WMo2Ge4Si2(100) surface [Fmm2], slab thickness = 9.2 Å / DFT-LDA / work function φ: 4.62 eV
Sc4ZrAg [P4/mmm] / PET-OMat-S (machine-learned potential) / atomic volume: 23.0 Å³/atom
Ga3PSb2 [R3], In substituting for Ga (site 3 of 4), 1 in 24 / DFT (r2SCAN) / energy of substitution: 0.36 eV
Y3RhGe3 [P-1], indium replacing germanium (In_Ge) (next to 1 Ge, 3 Rh and 5 Y), substituted fraction x = 1/12 / HSE12s / electronic density of states near the Fermi level (within about 0.4 eV): 0.496 states/eV per atom
MgZnO2 [P-4m2], neutral Mg vacancy, 32-atom cell / vdW-DF2 / net spin magnetic moment per cell: 2 Bohr magnetons / maximum local spin moment: 0.379 Bohr magnetons
Sc4NiCu2Ga [R-3m] / DFT-LDA / electronic density of states near the Fermi level (within about 0.4 eV): 0.759 states/eV per atom
LaO2 [Amm2], (010) surface, 3.7 Å film / hybrid DFT (HSE06) / theoretical smallest direct gap: 3.736 eV
ScGa2AlN4 [Amm2], neutral antisite gallium on the aluminum sublattice (Ga_Al), 32-atom host supercell / hybrid DFT (HSE06) / theoretical maximum gap around the Fermi energy: 3.631 eV / theoretical electronic gap between occupied and empty levels: 3.631 eV
InGa3TeSe3 [Cm], free-standing 2D crystal, 1L / HISS (remark: doubtful) / CBM depth below vacuum: 3.86 eV
MgLaPd2 [R-3m] / DFT (PBEsol) / atomic volume: 21.1 Å³/atom
MgY5Sc4(110) surface [P4/mmm], slab thickness = 9.7 Å / hybrid DFT (HSE06) / theoretical energy band gap: 0.00 eV
PtS2 [Pbca], free-standing 2D crystal, 2L / rev-vdW-DF2 / E_vac − E_VBM: 5.64 eV
IrRh2Ni2Al5(110) surface [P4/mmm], slab thickness = 8.3 Å / DFT-LDA (remark: doubtful: it includes the strain energy of another functional's geometry) / surface energy σ: 2.19 J m-2
CoPtF6 [P-31c], neutral interstitial cobalt (Co_i), 48-atom host supercell / DFT (r2SCAN) / theoretical electronic gap between occupied and empty levels: 0.000 eV
VRh8, (100)-oriented film, t_film ≈ 8 Å, surface ∥ parent {110}_cubic, outermost Rh → Ir / DFT-LDA / work function φ: 4.82 eV
α-MoB2 [P6/mmm] / mTASK / electronic density of states near the Fermi level (within about 0.4 eV): 0.438 states/eV per atom
HfTiIr4Zn2 [P4/mmm], zirconium replacing titanium (Zr_Ti), substituted fraction x = 1/4 / DFT (r2SCAN) / energy of substitution: 0.29 eV
Ti5Ge2Sb [I4/mcm] / DFT (r2SCAN) / electronic density of states near the Fermi level (within about 0.4 eV): 0.944 states/eV per atom
Rb2CdO2(001) surface [Pbcn], slab thickness = 12.6 Å / DFT (PBEsol) / CBM depth below vacuum: 1.70 eV
ZrTiI4 [Cm], free-standing 2D crystal, 2L / HSE06+D3 / theoretical energy band gap: 0.48 eV
SrZnGa2Sn(100) surface [Imm2], slab thickness = 8.9 Å / DFT (r2SCAN) / theoretical energy band gap: 0.00 eV
Ga5PSb4 [Imm2] / DFT (r2SCAN) / lattice parameter a: 4.245 angstrom / b-axis length: 21.22 angstrom / lattice parameter c: 5.977 angstrom / density: 5.347 g/cc / average nearest-neighbor distance ⟨dNN⟩: 2.540 angstrom / shortest interatomic contact: 2.378 angstrom
Mn2AlO6, (10-10)-oriented film, thickness ≈ 8 Å, indices referred to the ordered cell, Zn substituted for the outermost Mn / DFT (r2SCAN) (remark: doubtful) / work function φ: 6.58 eV
Co3Si(100) surface [I4/mmm], slab thickness = 5.3 Å / EV93 / electronic density of states near the Fermi level (within about 0.2 eV): 1.160 states/eV per atom / spin polarization around the Fermi energy: -53.09 % / maximum local spin moment: 1.821 Bohr magnetons
CuSiO3 [Pmma], Fe substituting for Cu, 1 in 8 / hybrid DFT (HSE06) (remark: not the ground state; doubtful: it includes the strain energy of another functional's geometry) / energy of substitution: -1.38 eV
FePO4 [P-1] / hybrid DFT (HSE06) / theoretical maximum gap around the Fermi energy: 4.116 eV / theoretical electronic gap between occupied and empty levels: 4.116 eV / maximum local spin moment: 4.097 Bohr magnetons; vs measured: FePO4 (Pnma): ordered moment = 4.15 μB (for Fe, at 2 K, by neutron diffraction, on a powder)
Nb2Co3Ir3 [Fmmm] / DFT (PBEsol) / atomic volume: 13.2 Å³/atom
Cs2CaCl2I2 [I4/mmm] / DFT (r2SCAN) / lattice parameter a: 5.485 angstrom / lattice parameter c: 19.15 angstrom
HgZnSeTe [P-4m2], Cu substituting for Zn (next to 4 Te), 1 in 8 / DFT (PBEsol) / energy of substitution: 0.81 eV
VNi6Ge6 [P6/mmm], (10-11) surface, 11.3 Å film / DFT (PBEsol) / magnetic moment per atom: 0.16 Bohr magnetons per atom
RbKCaH4(100) surface [I4mm], slab thickness = 4.4 Å / DFT (r2SCAN) / CBM depth below vacuum: 0.43 eV
Pb6Sn2Te3SSe4 [Cm] / GW (G0W0 from r2SCAN) / theoretical energy band gap: 0.63 eV